DFT results

Calculations on BaSrWAlO6 (space group F-43m) with GGA-PBEsol yield a formation energy of -2.8 eV per atom.
With rev-vdW-DF2, we obtain for AuPS2 (space group Pm) a formation energy of -0.2 eV per atom.
Calculations on wurtzite CdS (uniaxially strained by -2.25% along [1-100]) with HISS+SOC yield a volume of 25 Å³ per atom. When unstrained CdS (P63mc) is measured, the volume is 25.12 Å³/atom (diffraction).
With DFT-LDA, we obtain for tetragonal In₂SnS (space group I-42d) (biaxial ε∥ = +1.5%, (001) plane) (remark: without LO-TO splitting) a highest zone-center phonon frequency of 233 cm⁻¹.
Calculations on rhombohedral Cd₃Zn₂Se₂Te₃ (space group R3m) with Stillinger-Weber (force field) yield a lowest optical phonon at the zone centre (negative if imaginary) of 34.34 cm⁻¹.
With HSE, we obtain for orthorhombic ordered CaGa₀.₅Al₀.₅ (space group Cmcm) a formation energy of -0.4 eV per atom.
With HSE, we obtain for orthorhombic Li₂NiO₂ a theoretical band gap of 3.8 eV.
With HSE, we obtain for rhombohedral Mg₂HgZn₂Se₅ (space group R3m) (+3% axial strain along [11-20] at fixed cross-section) a theoretical band gap of 1.4 eV.
Calculations on rhombohedral SrIrCuZn (space group R3m) (uniaxially strained by -1% along [1-100]) with GGA-PBEsol yield a theoretical band gap of 0.0 eV.
Calculations on monoclinic Be₂Sn₂P₃As (space group C2) with GGA-PBEsol (remark: doubtful) yield a mean electronic relative permittivity of 11.85 and a long-wavelength refractive index (mean over directions) of 3.442.
With PET-OMAD-S (machine-learned potential), we obtain for tetragonal AlVPd₂ (space group P4/mmm) a volume of 14 Å³ per atom.
With GGA-PBEsol, we obtain for triclinic Bi₂In₂S₅O (space group P1) (biaxial ε∥ = -0.75%, (010) plane) a lowest optical phonon at the zone centre (negative if imaginary) of 43.75 cm⁻¹, a mean electronic relative permittivity of 10.56 and a long-wavelength refractive index (mean over directions) of 3.250.
With GGA-PBEsol, we obtain for monoclinic LaCO (space group C2/m) a volume of 17 Å³ per atom.
Calculations on trigonal Ti₂Os (space group P-3m1) with r²SCAN-L yield a theoretical band gap of 0.0 eV.
Calculations on NiBi2 (space group C2/m) with HSEsol yield a theoretical band gap of 0.0 eV.
With r²SCAN, we obtain for orthorhombic YScN₂ (space group Pmmn) (biaxial ε∥ = -0.75%, (001) plane) a lattice constant a of 3.293 Å, a lattice constant b of 4.700 Å, a lattice constant c of 6.687 Å, a density of 5.194 g/cm³, a mean distance to the nearest neighbour of 2.296 Å and a shortest distance from Sc to its first shell of neighbours of 2.261 Å.
Calculations on monoclinic ordered Hf₀.₂Ti₀.₈S₂ (space group C2/m) (biaxial ε∥ = -0.8%, (001) plane) with rVV10 (remark: doubtful: the gap is so narrow that the bands may be crossed or inverted) yield a theoretical band gap of 0.1 eV.
With GGA-PBEsol, we obtain for tetragonal Hf₂GeN₄ (space group I-42d) (uniaxially strained by +1.2% along [001]) a volume of 13 Å³ per atom.
With r²SCAN+D3(BJ), we obtain for zinc blende Sn₀.₅Ge₀.₅ (2 GPa) a theoretical band gap of 0.0 eV.
With DFT-LDA, we obtain for tetragonal YSc₂InN₄ (space group P-42m) a mean electronic relative permittivity of 6.838, a long-wavelength refractive index (mean over directions) of 2.615 and a birefringence (extraordinary less ordinary index) of 0.018.
Calculations on hexagonal Ti₄RuAlC₂ (space group P-6m2) with DFT-LDA yield a volume of 13 Å³ per atom.
With HSE06+D3, we obtain for tetragonal ordered Mg₀.₂₅Cd₀.₇₅At₂ (space group I-42m) a volume of 45 Å³ per atom.
With PET-MAD-S 1.6 (machine-learned potential), we obtain for cubic SrLaCuIn (space group F-43m) a formation energy of -0.3 eV per atom.
With AK13, we obtain for cubic Cd₄Se₃O (space group P-43m) a mean electron effective mass of 0.17 electron masses.
Calculations on triclinic Mg₄Hg₂Te₃S₃ (space group P1) with r²SCAN yield a mean electron effective mass of 0.21 electron masses.
With r²SCAN, we obtain for Li2ZnGeTe2Se2 (space group P1) a lowest optical phonon at the zone centre (negative if imaginary) of 54.73 cm⁻¹.
With r²SCAN, we obtain for orthorhombic SrCuH₃ (space group Cmc2₁) a lattice constant a of 4.942 Å, a lattice constant b of 11.01 Å, a lattice constant c of 4.536 Å, a density of 4.149 g/cm³, a mean distance to the nearest neighbour of 1.796 Å and a shortest distance from H to its first shell of neighbours of 1.612 Å.
Calculations on TiGe3C4 (space group P3m1) with r²SCAN yield a volume of 12 Å³ per atom.
With rVV10, we obtain for trigonal ordered GeS₁.₅Te₀.₅ (space group P3m1) a density of 4.485 g/cm³, a mean distance to the nearest neighbour of 2.578 Å, a lattice constant a of 3.517 Å, a lattice constant c of 12.76 Å and a mean distance from the Ge site to its 6 nearest neighbours of 2.642 Å.
With r²SCAN, we obtain for monoclinic InTaO₄ (shear strain of +6.75% between the [100] and [010] directions) an energy relative to the unstrained cell of 12.95 meV/atom and a shear stress of 5.047 GPa.
With MACE-MPA-0 (machine-learned potential), we obtain for thortveitite-type Sc₂Ge₂O₇ (biaxial ε∥ = -3%, (100) plane) an energy relative to the unstrained cell of 14.28 meV/atom and a mean in-plane stress, positive in tension of -5.921 GPa.
Calculations on rhombohedral Ga₃BP₄ (space group R3m) (uniaxially strained by -2% along [0001]) with r²SCAN (remark: without LO-TO splitting) yield a highest zone-center phonon frequency of 746 cm⁻¹.